First-principles data

1. SnPI in Cm, under +1.12% shear between [010] and [001]: r²SCAN computed minimum direct energy gap 0.626 eV
2. potassium iodide (KI) in Fm-3m: GGA-PBE computed minimum direct energy gap 3.940 eV [measured: band gap 6.3 eV (rocksalt, 80 K, direct, Γ15(3/2)-Γ1 interband threshold, optical absorption)]
3. ZnSiO3 in Cm: GGA-PBE computed minimum direct energy gap 1.238 eV
4. molybdenum sulfide (MoS2), isolated sheet, uniaxial Δa/a0 = +1%, with a the shortest lattice vector: RPBE computed minimum direct energy gap 1.559 eV
5. antifluorite Li2O, +3.6% (110) biaxial strain, out-of-plane dimension fixed: WC computed minimum direct energy gap 4.445 eV
6. 2H-GaSb, at 2 GPa: WC (remark: doubtful: the gap is so narrow that the bands may be crossed or inverted) computed minimum direct energy gap 0.117 eV [measured: GaSb (P63mc): band gap 0.84 eV (nanostructure, monochromated valence EELS onset)]
7. ZnTe in F-43m, +1% biaxial strain in the (001) plane: GGA-PBE computed minimum direct energy gap 0.901 eV [measured: unstrained ZnTe (cubic, F-43m): band gap 2.2 eV (298 K)]
8. K4BeP2 in R-3m: GLLB-SC computed minimum direct energy gap 3.532 eV
9. yttrium aluminum nitride (YAl5N6) in R32: LDA computed minimum direct energy gap 2.587 eV
10. magnesium aluminum sulfide (MgAl2S4) in Fd-3m, +1% (001) biaxial strain, out-of-plane dimension fixed: HSE06 computed minimum direct energy gap 3.494 eV [measured: unstrained MgAl2S4 (Pnma): band gap 4.14 eV (single crystal, 300 K, optical energy gap)]
11. ordered Sn0.25Si0.25Ge0.5 in I-42d, (001) in-plane biaxial strain of +1.5%: HSE06@PBE computed minimum direct energy gap 0.794 eV
12. indium gallium nitride (InGa5N6) in P3m1: B3LYP computed minimum direct energy gap 2.398 eV